First-principles data

Formula; Space group; Case; Method; Remark; Result; measured
Zn2HfO4 (zinc hafnium oxide); No. 55; (010)-oriented surface, 9.6 Å thick film; r²SCAN+rVV10; -; E_vac − E_CBM 2.8 eV; -
Pu4As3P; Pm-3m; Sb substituting for P, 1 in 4; GGA-PBEsol; -; "lattice parameter a 5.753 Å; ⟨dNN⟩ (dopant site, 6-fold coordination) 3.009 Å; change in cell volume per atom 1.829 %"; -
CsCl-type cobalt monosilicide; -; Nb-for-Co substitution, 6.25% Nb-doped; r²SCAN; -; "DOS within ~0.4 eV of EF 0.282 states/eV per atom; spin polarization near EF -5.67 %"; -
RbO3; P21/c; (001) surface, 3.7 Å film; HSE; -; calculated band-gap energy 0.5 eV; -
zinc-blende mercury sulfide; -; Pt-for-Hg substitution, sublattice concentration 1/16; MACE-MPA-0 (machine-learned potential); -; energy of substitution 0.9 eV; -
alpha-cristobalite germanium dioxide; -; (100)-oriented surface, 10.0 Å thick film; HSE; -; calculated band-gap energy 5.3 eV; bulk GeO2 (rutile, P42/mnm): band gap 4.68 eV (10 K, optical absorption)
AsN2SZr4; No. 187; (11-20)-oriented surface, 8.4 Å thick film; vdW-DF2; doubtful: it includes the strain energy of another functional's geometry; surface energy σ 1.4 J/m2; -
ordered HgSe0.5Te0.5; No. 122; (110)-oriented surface, 6.7 Å thick film; LDA; -; ionization potential 5.3 eV; -
Al6AsSb5; Cm; neutral As-on-Al antisite (site 5 of 6), 48-atom cell; GGA-PBEsol; doubtful: it relaxed to a cell whose proportions differ from the given one's by over 8%; "calculated max. energy gap near EF 0.764 eV; calculated electronic gap between occupied and empty levels 0.764 eV"; -
Ti2TaMo2; R-3m; -; LDA; -; formation enthalpy -0.2 eV atom⁻¹; -
nickel metavanadate; No. 15; -; LDA; -; net magnetization 0.2 μB per atom; -
Br6IK; No. 2; -; SCAN+rVV10; -; "calculated max. energy gap near EF 1.998 eV; calculated electronic gap between occupied and empty levels 1.998 eV"; -